First-principles data

Compound	Space group	Functional	Result	experimental value
NH3	P213	DFT-HSE06	high-frequency dielectric constant 2.23; index of refraction 1.49; birefringence 0.000; R (below E_g) 0.039; electronic polarizability 2.03 Å³ per formula unit	NH3 (P213): refractive index 1.438 (film, at 670 nm, 95 K, two-angle laser interferometry)
Pd₃Nb₂Se₈	Pbam, #55	DFT-r2SCAN	high-frequency dielectric constant 13.3; ionic contribution to the dielectric constant 1.78; index of refraction 3.64; birefringence 0.486; R (below E_g) 0.324; electronic polarizability 58.5 Å³ per formula unit	-
CaSr₂BaSb₂O	I4mm, #107	r2SCAN and r2SCAN+rVV10	high-frequency dielectric constant 7.52; ionic contribution to the dielectric constant 9.99; index of refraction 2.74; birefringence 0.077; R (below E_g) 0.217; electronic polarizability 35.2 Å³ per formula unit	-
CrMo2S4	C2/c	DFT-HSE06	high-frequency dielectric constant 15.3; index of refraction 3.91; birefringence 1.013; R (below E_g) 0.351; electronic polarizability 23.0 Å³ per formula unit	-
6H-perovskite ZnBa₃Sb₂O₉	-	DFT-r2SCAN	high-frequency dielectric constant 3.96; ionic contribution to the dielectric constant 15.9; index of refraction 1.99; birefringence 0.032; R (below E_g) 0.109; electronic polarizability 25.6 Å³ per formula unit	-
LiTi2(PO4)3	R-3c	DFT-HSE06	high-frequency dielectric constant 3.29; index of refraction 1.81; birefringence 0.025; R (below E_g) 0.084; electronic polarizability 22.6 Å³ per formula unit	-
AuBa₂As	Fm-3m, #225	r2SCAN and r2SCAN+rVV10	high-frequency dielectric constant 15.7; ionic contribution to the dielectric constant 14.0; index of refraction 3.96; birefringence 0.000; R (below E_g) 0.356; electronic polarizability 24.6 Å³ per formula unit	-
Bi2FeO(SeO3)2Cl3	P21/m	DFT-HSE06	high-frequency dielectric constant 4.66; index of refraction 2.16; birefringence 0.097; R (below E_g) 0.135; electronic polarizability 32.7 Å³ per formula unit	-